How well do first-principles methods describe CaAu2Si2 (I4/mmm)?

### Lattice constant c
| source | value | notes |
|---|---|---|
| DFT-r2SCAN | 10.05 Å | calculated |
| DFT-PBEsol | 9.979 Å | calculated |
| DFT-PBE | 10.05 Å | calculated |
| measured | 10.02 Å | diffraction |

### Lattice constant a
| source | value | notes |
|---|---|---|
| DFT-r2SCAN | 4.332 Å | calculated |
| DFT-PBEsol | 4.308 Å | calculated |
| DFT-PBE | 4.379 Å | calculated |
| measured | 4.32 Å | ThCr2Si2 type, single crystal, X-ray diffraction |

### Volume
| source | value | notes |
|---|---|---|
| DFT-PBE | 19.28 Å³/atom | calculated |
| PET-MAD-S 1.6 (machine-learned potential) | 18.97 Å³/atom | calculated |
| vdW-DF-cx | 18.68 Å³/atom | calculated |
| PET-OMat-S (machine-learned potential) | 19.37 Å³/atom | calculated |
| DFT (LDA) | 18.2 Å³/atom | calculated |
| SevenNet-l3i5 (machine-learned potential) | 19.31 Å³/atom | calculated |
| HSEsol | 18.42 Å³/atom | calculated |
| DFT-PBEsol | 18.52 Å³/atom | calculated |
| DFT-r2SCAN | 18.86 Å³/atom | calculated |
| MACE-MPA-0 (machine-learned potential) | 19.41 Å³/atom | calculated |
| PET-OMAD-S (machine-learned potential) | 18.48 Å³/atom | calculated |
| DFT-HSE06 | 18.89 Å³/atom | calculated |
| rSCAN | 18.87 Å³/atom | calculated |
| SCAN | 18.38 Å³/atom | calculated |
| measured | 18.70 Å³/atom | diffraction |